Computed values

crystal, symmetry, case, method, remark, result, measured
MoSe4Sn, "P3m1, #156", -, vdW-DF, -, cell volume per atom 27.0 Å3/atom, -
Ni2In-type CaH2, P63/mmc, -, rSCAN, -, calculated band gap Eg 1.07 eV, -
MnCoP2O7, C2, -, PBE+U, -, cell volume per atom 11.5 Å3/atom, -
ordered MoS0.5Se1.5, "P3m1, #156", "under biaxial strain of +1.5% in the (0001) plane, other dimensions fixed", LDA, -, strain energy 6.298 meV atom⁻¹; average in-plane stress (tensile positive) 3.641 GPa, -
dichromium pentafluoride, "C2/c, #15", uniaxially strained by -2.25% along [010], GGA-PBE, -, cell volume per atom 13.1 Å3/atom, unstrained Cr2F5 (C2/c): volume 12.85 Å³/atom (diffraction)
hexagonal chromium disilicide, -, external pressure of 4.5 GPa, GW (G0W0@PBE), -, calculated band gap Eg 0.51 eV, CrSi2 (P6222) at ambient pressure: band gap 0.3 eV (approximate value)
Cd3Cu3P4, "P-43m, #215", -, GGA-PBEsol, -, heat of formation 0.12 eV per atom, -
ordered Cd0.25Zn0.75S0.75Se0.25, "R3m, #160", "biaxial ε∥ = +1%, (0001) plane", GGA-PBEsol, without LO-TO splitting, maximum zone-center phonon frequency (no LO-TO splitting) 300 1/cm, -
HfPtSe4, P2/m, -1% biaxial strain in the (100) plane, PET-OMat-S+D3(BJ) (machine-learned potential), -, strain energy 1.466 meV atom⁻¹; average in-plane stress (tensile positive) -1.078 GPa, -
AlBP2, "P3m1, #156", -, GGA-PBE, -, bulk modulus B 103 GPa, -
TaHf2S4Se2, P-3m1, -, optB88-vdW, -, DOS within ~0.2 eV of EF 0.285 states/eV per atom, -
Co3Ge4Ni4, "P3m1, #156", -, LDA, -, cell volume per atom 11.5 Å3/atom, -